First-principles data

| Formula | Space group | System | Functional | Remark | Result | measured |
|---|---|---|---|---|---|---|
| CdZnF4 | - | sheet | PBEsol+D3(BJ) | doubtful | hole conductivity effective mass (directional harmonic mean) 2.190 m_e | - |
| Ge5Si | Imm2 | +1% biaxial strain in the (001) plane | Tersoff (force field) | without LO-TO splitting | highest-frequency Γ mode without LO–TO splitting 422 cm-1 | - |
| corundum-type manganic oxide | - | - | MACE-MPA-0 (machine-learned potential) | - | atomic volume 10.9 Å³/atom | Mn2O3 (Ia-3): volume = 10.45 Å³/atom (diffraction) |
| PdCrSc2Si3 | Pnma | - | GGA-PBE | - | magnetic moment per atom 0.00 μ_B/atom | - |
| Cs5Sr2As3 | I4/mmm | +0.75% biaxial strain in the (100) plane | GGA-PBE | - | c-axis lattice parameter 26.87 angstrom; density 4.040 g/cc; average nearest-neighbor distance 3.592 angstrom; distance from cesium to the closest atom in its first coordination shell 3.776 angstrom; largest Cs–ligand distance in the first coordination shell 4.036 angstrom; strain perpendicular to the (100) plane -0.626 % | - |
| ordered WS0.5Se1.5 | - | isolated sheet, uniaxial ΔL/L0 = -0.8% along the in-plane direction orthogonal to a shortest lattice vector | r²SCAN | - | hole conductivity effective mass (directional harmonic mean) 0.423 m_e; strain energy per atom 0.850 meV per atom; uniaxial membrane stress (negative in compression) -1.055 N/m | - |
| w-boron nitride | - | uniaxial [11-20] strain of -1% | GGA-PBEsol | - | static k value 6.8 | unstrained BN (cubic): static permittivity = 7.1 (polycrystal, 298 K, hot-pressed compact of crystallites, infrared reflectivity oscillator analysis) |
| Mo3WS5Se3 | Pm | ε = +3% along [010], all other strain components zero | PBE+D3(BJ) | - | average nearest-neighbor distance 2.432 angstrom; distance from sulfur to the closest atom in its first coordination shell 2.391 angstrom; largest S–ligand distance in the first coordination shell 2.431 angstrom | - |
| LiCuTi4S8 | F-43m | +1% uniaxial strain along [111] | GGA-PBE | - | unit-cell parameter a 10.09 angstrom; density 3.350 g/cc; average nearest-neighbor distance 2.339 angstrom; distance from copper to the closest atom in its first coordination shell 2.274 angstrom; largest Cu–ligand distance in the first coordination shell 2.279 angstrom; mean transverse strain ε_trans -0.305 % | - |
| ordered MoS0.5Se1.5 | P3m1 | - | PBE+D3(BJ) | - | atomic volume 19.1 Å³/atom | - |
| Ag2AuSn | Pmm2 | on the lattice of Ag2CuSn | GGA-PBEsol | - | average nearest-neighbor distance 2.842 angstrom; ⟨dNN⟩ (Au site, 12-fold coordination) 2.875 angstrom | - |
| ordered Ga0.5Al0.5Sb | P-4m2 | - | WC | - | lowest optical phonon frequency at Γ (imaginary shown as negative) 55.51 cm-1 | - |
| Al5CuMoW | P4/mmm | -0.8% equibiaxial strain in (001) | LDA | - | atomic volume 13.9 Å³/atom | - |
| Mg3SSe2 | P3m1 | uniaxial [11-20] strain of -1.5% | GW (G₀W₀@PBE) | - | calculated Eg^dir 3.832 eV | - |
| Bi2SbGaTe6 | Cm | +0.5% equibiaxial strain in (100) | rev-vdW-DF2 | - | unit-cell parameter a 20.38 angstrom; cell parameter along the b axis 4.308 angstrom; c-axis lattice parameter 7.526 angstrom; density 6.987 g/cc; average nearest-neighbor distance 2.965 angstrom; distance from bismuth to the closest atom in its first coordination shell 3.086 angstrom | - |
| B2 ruthenium monoaluminide | Pm-3m | - | BLYP | - | mean density of states in a window of roughly ±0.2 eV centred on EF 0.845 states/eV per atom; avg. Fermi velocity vF 5.251 10⁵ m/s | - |
| Co8WTaTi2 | P3m1 | - | LDA | doubtful: it includes the strain energy of another functional's geometry | ΔEf -0.25 eV/atom | - |
| FeRuBr6 | - | isolated sheet, biaxially strained in plane by -1.6% | GGA-PBEsol | doubtful | magnetic moment per atom 0.47 μ_B/atom | - |
| ordered W0.5Mo0.5S2 | - | isolated sheet, biaxially strained in plane by +1.5% | GLLB-SC | - | calculated Eg^dir 2.226 eV | - |
| fluorite-type CoSi2 | Fm-3m | +1.2% uniaxial strain along [111] | GGA-PBEsol | - | atomic volume 12.6 Å³/atom | unstrained CoSi2 (Fm-3m): volume = 12.87 Å³/atom (diffraction) |
| ReWO6 | P4/mmm | - | LDA | doubtful | average nearest-neighbor distance 1.876 angstrom; unit-cell parameter a 5.332 angstrom; c-axis lattice parameter 3.769 angstrom; ⟨dNN⟩ (Re site, 5-fold coordination) 1.873 angstrom | - |
| TiGeSiO6 | P2 | -3% equibiaxial strain in (001) | HSE | - | calculated energy band gap 6.11 eV | - |
| copper | - | - | vdW-DF | - | density of states at the Fermi energy 0.299 states/eV per atom; avg. Fermi velocity vF 11.35 10⁵ m/s; elastic stiffness coefficient c11 139.0 GPa; elastic stiffness coefficient c12 120.0 GPa; elastic stiffness coefficient c44 68.88 GPa | C11 = 168.3 GPa (fcc), C12 = 119.9 GPa (fcc, single crystal, 298 K, adiabatic), C44 = 75.6 GPa (fcc, single crystal, 298 K) |
| Mg6CdZnO8 | Cmmm | - | r²SCAN | - | CBM effective mass 0.35 m_e | - |